formula; symmetry; case; lab value; method; remark; result
LiYZn₂; Fm3̄m; -; -; DFT-r2SCAN; -; "density 4.98 g/cm³; cohesive energy 2.42 eV/atom; states at Fermi level 0.454 per eV per atom"
Lu₂IrPt; Fm3̄m; -; -; DFT-r2SCAN; -; theoretical band gap 0.00 eV
Bi₂(CO₃)₂(SO₄); P4̄2₁m; -; -; DFT-r2SCAN; -; "density 4.57 g/cm³; energy above competing phases 30 meV/atom; cohesive energy 4.83 eV/atom"
Sc2Zr2MoTc7; R3m; -; -; PBEsol with the coupling to phonons; -; Sommerfeld coefficient γ 60.68 mJ/(mol K²)
SrPbI4; Pmc21; -; -; r2SCAN+rVV10; -; volume 38.0 Å³ per atom
ThSn₂O₆; P3̄1m; -; -; DFT-r2SCAN; -; net moment 0.00 μB per atom
Cs2O2; Immm; -; volume = 26.11 Å³/atom (diffraction); DFT-HSE06; -; volume 26.8 Å³ per atom
SrAgO₂; P4/mmm; -; -; r2SCAN+rVV10; -; "least plasma energy over polarisations 0.73 eV; share of sunlight that a flat surface absorbs 52 %; plasmonic quality −ε1/ε2 at 633 nm 0.48; reflectance at 633 nm 52 %"
NbMo2Al; P42/mmc; -; -; r2SCAN+rVV10; -; spin polarisation of the current, negative for the minority spin 0.0 %
Y3C4Br2; C2/m; -; -; r2SCAN+rVV10; -; net moment 0.00 μB per atom
NiSi₃P₄; P4̄3m; -; -; DFT-r2SCAN; without LO-TO splitting; top optical phonon 505 cm⁻¹
LaTaF8; P-42m; -; -; DFT-r2SCAN; -; theoretical least direct gap 5.60 eV
polar Dion–Jacobson phase CsNdNb₂O₇; -; -; CsNdNb2O7 (phase not stated): band gap = 3.64 eV (powder); DFT-r2SCAN; 4f levels left out; theoretical band gap 3.01 eV
HfMoB; Cmcm; -; -; DFT-r2SCAN; -; volume 13.7 Å³ per atom
SrSbH; P4/nmm; element: Sb; -; DFT-PBEsol; -; "field gradient Vzz at Sb -40.78 10²¹ V/m²; asymmetry η of the gradient at Sb 0.00; quadrupole coupling of ¹²¹Sb 535.5 MHz; frequency of ¹²¹Sb's highest NQR line 160.6 MHz"
ThCr2Si2-type ScCo₂Si₂; -; -; -; DFT-r2SCAN; -; energy of formation -0.72 eV per atom